| Compound | Symmetry | Case | Theory | Remark | Result | experiment |
|---|---|---|---|---|---|---|
| SiAs | I4mm | constrained to the GeAs lattice | DFT (r2SCAN) | - | electronic DOS in a window of about ±0.2 eV centered on the Fermi energy 0.217 states/eV per atom; mean carrier speed at the Fermi energy 14.62 10⁵ m/s; intraband plasma frequency ωp (isotropic average) 7.651 eV; in-plane Drude plasma frequency 9.170 eV; Drude ħω_p (c-axis component) 2.723 eV; orientationally averaged ρλ figure of merit 12.20 10⁻¹⁶ Ω m² | - |
| Sc2CF2 | R-3m | +2.25% biaxial strain in the (0001) plane, other dimensions held | PET-MAD-S 1.6+D3(BJ) (machine-learned potential) | - | strain energy Es 11.61 meV atom⁻¹; direction-averaged in-plane stress σip (positive for tension) 6.121 GPa | - |
| Ta4Rh3Au | I4/mmm | - | DFT (r2SCAN) | - | ρ 16.02 g/cm³; nearest-neighbor distance averaged over all atoms 2.823 Å; cell parameter a 5.655 Å; c-axis length 7.972 Å; average nearest-neighbor distance around Rh (CN = 12) 2.824 Å; average nearest-neighbor distance around Au (CN = 12) 2.824 Å | - |
| SrAgPd2Ga | I-4m2 | - | vdW-DF3-opt2 | - | electronic DOS in a window of about ±0.2 eV centered on the Fermi energy 0.418 states/eV per atom | - |
| BaMg2N2 | P-3m1 | - | hybrid DFT (HSE06) | - | computed smallest valence-to-conduction band gap at the same k-point 2.345 eV | - |
| Sb2SnSe5 | P1 | under biaxial strain of -1.6% in the (001) plane | SevenNet-l3i5+D3(BJ) (machine-learned potential) | without LO-TO splitting | highest phonon wavenumber at q = 0 (without LO–TO splitting) 234 cm-1 | - |
| Ni3PdIn8 | Pm-3m | - | SCAN+rVV10 | - | E_form -0.26 eV atom⁻¹ | - |
| TaRhPdAg | Pmmm | - | DFT (r2SCAN) | - | ρ 13.29 g/cm³; nearest-neighbor distance averaged over all atoms 2.695 Å; cell parameter a 3.657 Å; lattice parameter b 3.959 Å; c-axis length 4.300 Å; average Ta-site bond length (12 nearest neighbors) 2.813 Å | - |
| CuNiO2 | C2/m | under biaxial strain of +0.5% in the (001) plane | DFT (r2SCAN) | doubtful | mean atomic volume 9.6 Å^3/atom | - |
| K6B2As3P | P1 | - | DFT (r2SCAN) | doubtful | CBM effective mass 0.68 m_0 | - |
| CaV2Ga4 | I4/mmm | - | PET-OMAD-S (machine-learned potential) | - | mean atomic volume 15.9 Å^3/atom | - |
| YTaN2O | Pmc2_1 | - | r2SCAN+D3(BJ)-ATM | - | computed smallest valence-to-conduction band gap at the same k-point 2.382 eV | YTaN2O (alloy, Pnma): band gap 2.1 eV (diffuse reflectance) |
| TaP | P-62m | - | hybrid DFT (HSE06) | - | E_form -0.45 eV atom⁻¹ | - |
| Ba2TiSnSe6 | Fm-3m | - | DFT (PBEsol) | - | E_form -1.12 eV atom⁻¹ | - |
| In3GaAs4 | P-4m2 | under biaxial strain of +0.75% in the (110) plane | DFT (r2SCAN) | - | cell parameter a 4.237 Å; c-axis length 12.12 Å; ρ 5.451 g/cm³; nearest-neighbor distance averaged over all atoms 2.588 Å; shortest center-to-vertex distance in the As coordination polyhedron 2.510 Å; longest As bond length in the first coordination shell 2.641 Å | - |
| Ca2MgN2 | C2/m | +1% biaxial strain in the (001) plane | r2SCANh | - | computed smallest valence-to-conduction band gap at the same k-point 1.235 eV | - |
| Sn3Pb3Si2 | P3m1 | (0001) plane strained biaxially by +1%, remaining dimensions unchanged | PET-OMat-S (machine-learned potential) | without LO-TO splitting | highest phonon wavenumber at q = 0 (without LO–TO splitting) 383 cm-1 | - |
| LaAlSb2S6 | R3m | - | MS1 | - | directional harmonic mean hole mass ⟨1/mh*⟩⁻¹ 2.327 m_0 | - |
| Ge5Si3 | Pm | - | hybrid DFT (HSE06) | - | computed smallest valence-to-conduction band gap at the same k-point 0.848 eV | - |
| La2Ag4ZnIn3 | Amm2 | - | hybrid DFT (HSE06) | doubtful | electronic DOS in a window of about ±0.2 eV centered on the Fermi energy 0.479 states/eV per atom | - |
| NaAgF2 | P2_1/m | uniaxially strained by +2% along [100], zero transverse strain | r2SCAN+D3(BJ) | - | strain energy Es 1.703 meV atom⁻¹; uniaxial tensile stress (negative in compression) 2.006 GPa | - |
| Mg2Pb2SnS5 | R3m | -2.4% uniaxial strain parallel to [0001] | r2SCAN+rVV10+SOC | - | strain energy Es 3.187 meV atom⁻¹; uniaxial tensile stress (negative in compression) -1.857 GPa | - |
| CoPtB2 | Amm2 | - | rMS-RPBEl | - | electronic DOS in a window of about ±0.2 eV centered on the Fermi energy 0.422 states/eV per atom; mean carrier speed at the Fermi energy 4.124 10⁵ m/s | - |
| MnNiPtAl | F-43m | - | MACE-MPA-0 (machine-learned potential) | - | softest optical mode frequency at q = 0 (negative if unstable) 130.7 cm-1 | - |